Simulation summary

Formula & Space group & Case & Method & Remark & Average volume per atom [Å³/atom] & measured \\
\hline
anorpiment (arsenic trisulfide) & #2 & - & r2SCAN+D3(BJ) & - & 25 & volume = 24.42 Å³/atom (diffraction) \\
C5H5NO3 & Pnma & at 2 GPa & rVV10 & - & 9 & C5H5NO3 (Pnma) at ambient pressure: volume = 10.29 Å³/atom (293 K, diffraction) \\
tetragonal Li2BeSnSe4 & #82 & - & rev-vdW-DF2 & - & 23 & - \\
NbCu2 & Immm & - & r²SCAN & - & 14 & - \\
monoclinic SrMoWS6 & #5 & - & PET-OMAD-S (machine-learned potential) & - & 23 & - \\
trigonal Hf4Si2CN & #164 & - & r2SCAN+D3(BJ)-ATM & - & 15 & - \\
orthorhombic Ag6O2ClBr & #65 & - & r²SCAN & doubtful & 18 & - \\
bcc iron & #229 & - & LDA & - & 10 & volume = 11.76 Å³/atom (298 K, diffraction) \\
cubic As4GeS8 & #216 & at 4.5 GPa & PBEsol & - & 20 & - \\
bcc molybdenum & - & uniaxial strain ∥ [001]: +1.2% & PET-MAD-S 1.6 (machine-learned potential) & - & 16 & unstrained Mo (Im-3m): volume = 15.58 Å³/atom (diffraction) \\
6H-zinc sulfide & #186 & (10-10)-plane biaxial strain: +1% & r²SCAN & - & 20 & unstrained ZnS (4-layer polytype, P63mc): volume = 19.81 Å³/atom (diffraction) \\
hexagonal MnNi6Mg & #187 & - & PBEsol & - & 11 & - \\